Simulation summary

At the HSE06@PBE level, InGa2Al3N6 in P3m1, trigonal (uniaxially strained by -2% along [0001]) shows a calculated Eg of 2.50 eV.
At the HSE level, Sr2ZrTiO6 in Pmm2 shows a calculated Eg of 4.09 eV.
At the HSE06@PBE level, ordered Sn0.5Si0.5O2 in Cmmm, orthorhombic ((001) biaxial strain, ε = +2%) shows a calculated Eg of 3.70 eV.
At the HSE06@PBE level, orthorhombic Sr2Si shows a calculated Eg of 0.86 eV.
According to HSE, Sc2InN3 in Immm, orthorhombic (strained +2.25% in shear between [100] and [010]) has a calculated Eg of 2.25 eV.
At the HSE06@PBE level, ordered Cd0.5Zn0.5Te in P3m1, trigonal shows a calculated Eg of 1.35 eV.
At the GW (G₀W₀@PBE) level, HfGeO4 in P-4m2, tetragonal shows a calculated Eg of 1.96 eV.
According to GGA-PBE, MgZn2O3 in Cmc2_1, orthorhombic (+3% (001) biaxial strain, out-of-plane dimension fixed) has a calculated Eg of 1.27 eV. As measured, MgZn2O3 (alloy, P63mc) has a band gap of 3.99 eV (film, optical transmission).
At the optB88-vdW level, AlBN2 in P3m1, trigonal shows a calculated Eg of 1.62 eV.
At the HSE06@PBE level, Na2BiSbO6 in R3, rhombohedral shows a calculated Eg of 2.90 eV.
At the PW91 level, Zr4CN3 in R-3m, rhombohedral shows a calculated Eg of 0.00 eV.
At the HSE06@PBE level, Y3Si6N11 in P4bm, tetragonal ((110) biaxial strain, ε = -1.5%) shows a calculated Eg of 4.41 eV.
At the GGA-PBEsol level, 4H-BaMnO3 ((11-20) biaxial strain, ε = -1.5%) (remark: not the ground state; doubtful: the gap is so narrow that the bands may be crossed or inverted) shows a calculated Eg of 0.08 eV.
At the PW91+SOC level, a sheet of MoReS4 (-1.6% biaxial strain in its plane) shows a calculated Eg of 0.00 eV.
At the r²SCAN level, BaSnF4 in P4/nmm, tetragonal shows a calculated Eg of 3.94 eV.
According to DFT-LDA, ordered Mg0.5Zn0.5O in P4mm, tetragonal (uniaxially strained by +0.75% along [001]) has a calculated Eg of 1.83 eV. Measurements on Mg0.5Zn0.5O (alloy) find a band gap of 4.5 eV (film, metastable solid solution).
According to GGA-PBEsol, TiTaRu2 in P4/mmm, tetragonal (strained +3% in shear between [100] and [001]) has a calculated Eg of 0.00 eV.
According to r²SCAN, Li5F3Cl2 in R-3m, rhombohedral (pressure: 3 GPa) has a calculated Eg of 5.68 eV.
According to GGA-PBEsol, Nb2TiN3 in I4/mmm, tetragonal has a calculated Eg of 0.00 eV.
According to PBE0, LiBiZr2Se6 in Pmm2, orthorhombic (pressure: 0.5 GPa) has a calculated Eg of 1.73 eV.
At the HSE06@PBE level, open-framework Si (Si24) in Cmcm (-3.6% uniaxial strain along [010], other dimensions held) shows a calculated Eg of 0.81 eV. As measured, unstrained Si (Cmcm) has a band gap of 1.29 eV (powder, optical absorption edge).
At the GGA-PBE level, TiPt3Si4 in Pm, monoclinic (pressure: 3 GPa) shows a calculated Eg of 0.00 eV.
According to r²SCAN, Ga3As2Sb in P2/m (on the lattice of In3As2Sb) has a calculated Eg of 0.00 eV.
According to HSE, a sheet of HfTiS2Se2 (+1.5% uniaxial strain along a shortest lattice vector) has a calculated Eg of 0.93 eV.